Computed values

Q: What does r²SCAN+rVV10 give for Tl₂PbCr₂O₈ (space group R3̄m)?
A: The compression modulus is 49 GPa.

Q: What does r²SCAN+rVV10 give for Cs₂GeCl₆ (space group Fm3̄m)?
A: The volume is 29.0 A^3/atom.
In the lab, it shows a volume of 29.56 Å³/atom (diffraction).